* FeAl (P4/mmm): r2SCAN formation energy -0.2 eV per atom [experimental value: FeAl (Pm-3m): formation enthalpy = -51.04 kJ/mol (298 K)]
* CaAg2Te2 (P-3m1): r²SCAN+rVV10 density 6.28 g/cm³, energy above competing phases 23 meV/atom, cohesive energy 3.51 eV/atom
* AlSiO$_{2}$N (Cc): GW (G₀W₀@r²SCAN) calculated band gap 7.4 eV
* TiV$_{5}$B$_{8}$ (P-4m2): r2SCAN resistivity at 300 K of a square wire 8 nm wide in r2SCAN 29.7 μΩ cm
* Mo$_{2}$B (I4/m), spin-orbit: if heavy: r2SCAN logarithmic mean energy of the phonons that couple in r2SCAN, with any correction for spin-orbit coupling 25.1 meV, London penetration depth without defects in r2SCAN, with any correction for spin-orbit coupling 51 nm, coherence length without defects in r2SCAN, with any correction for spin-orbit coupling 39 nm, spread of the superconducting gap over the Fermi surface in r2SCAN, with any correction for spin-orbit coupling 39 %, product of λ and the phonons' mean square energy in r2SCAN, with any correction for spin-orbit coupling 666 meV²
* Ca$_{4}$DyO$_{5}$ (P6$_{3}$/mmc): r2SCAN density 4.84 g/cm³, energy above competing phases 43 meV/atom
* RaHg (Cmcm): r2SCAN formation energy -0.5 eV per atom
* HgZn2Be7Te10 (P-4m2), (001) surface: r²SCAN+rVV10 surface energy 0.5 J/m²
* CaYTa$_{2}$O$_{3}$N$_{3}$ (R3), gap: G0W0, wavelength: 589, thickness: 500: an independent-particle absorption spectrum (r²SCAN, shifted to G0W0's gap) calculated height of the onset of absorption above the band gap 0.11 eV, refractive index at 589 nm 2.66, birefringence at 589 nm 0.293
* (100) Cs$_{4}$PrDy$_{2}$BiS$_{8}$ surface (C2/m): r2SCAN surface energy 0.3 J/m²
* MgZn$_{2}$O$_{3}$ (P6$_{3}$mc), temperature: 300, grain: 20: Boltzmann equation in r²SCAN mean lattice thermal conductivity at 300 K by the Boltzmann equation in r2SCAN 35.05 W/(m K), lattice thermal conductivity in its worst direction at 300 K by the Boltzmann equation in r2SCAN 25.69 W/(m K), ratio of the best direction's lattice thermal conductivity to the worst's at 300 K by the Boltzmann equation in r2SCAN 1.55, mean width of the phonons, as a share of their frequency, at 300 K by the Boltzmann equation in r2SCAN 0.84 %, share of the lattice thermal conductivity that is tunnelling between modes at 300 K by the Boltzmann equation in r2SCAN 0.48 %, mean lattice thermal conductivity in r2SCAN at 300 K in grains of 20 nm 9.4 W/(m K)
* Sc8Hf3TaN12 (C2), (13-3) surface: r2SCAN surface energy 1.5 J/m²
* garnet Li$_{3}$Y$_{3}$Te$_{2}$O$_{12}$, temperature: 300: Boltzmann equation in PET-MAD, on a structure that the potential relaxed and DFT didn't mean lattice thermal conductivity at 300 K by the Boltzmann equation in a learned potential 7.41 W/(m K), lattice thermal conductivity in its best direction at 300 K by the Boltzmann equation in a learned potential 7.41 W/(m K), lattice thermal conductivity in its worst direction at 300 K by the Boltzmann equation in a learned potential 7.41 W/(m K), ratio of the best direction's lattice thermal conductivity to the worst's at 300 K by the Boltzmann equation in a learned potential 1.00, mean lattice thermal conductivity with one isotope of each element at 300 K by the Boltzmann equation in a learned potential 7.45 W/(m K), mean width of the phonons, as a share of their frequency, at 300 K by the Boltzmann equation in a learned potential 1.55 %
* SrTl$_{4}$Te (Cmcm): PBEsol density 8.95 g/cm³, energy above competing phases 104 meV/atom, states at Fermi level 0.35 per eV per atom
* Li3Cu3Ag (P-6m2): r2SCAN net magnetic moment 0.0 μB per atom
* Cu$_{2}$In$_{3}$Ga (P-4m2): PBEsol net magnetic moment 0.0 μB per atom
* Bi$_{3}$Ir$_{8}$Sb$_{5}$Se$_{6}$S$_{2}$ (R3): r²SCAN with the gap of HSE06, with independent particles film's extinction coefficient k at 365 nm 2.47, film's refractive index n at 365 nm 4.02
* W9N (Amm2): r2SCAN density 18.73 g/cm³, energy above competing phases 67 meV/atom, cohesive energy 7.68 eV/atom, states at Fermi level 0.46 per eV per atom
* K$_{5}$Ni$_{6}$O$_{12}$ (P1): r²SCAN+U calculated band gap 0.1 eV
* V$_{2}$Os$_{7}$C (P-3m1): time-dependent r²SCAN main peak of electron energy loss by TDDFT 30.2 eV
* TiSn$_{2}$O$_{4}$ (P4$_{2}$/mbc): TASK calculated band gap 1.6 eV [experimental value: optical gap = 1.5 eV (roughly, the onset of the photovoltage, at an unstated temperature, by surface photovoltage spectroscopy, on a powder)]
* CuBe$_{2}$BS$_{4}$ (I-4): r²SCAN+rVV10 net magnetic moment 0.0 μB per atom
* HgTi2O5 (P-1): r²SCANh formation energy -2.6 eV per atom
* BiN (R3m): r2SCAN net magnetic moment 0.0 μB per atom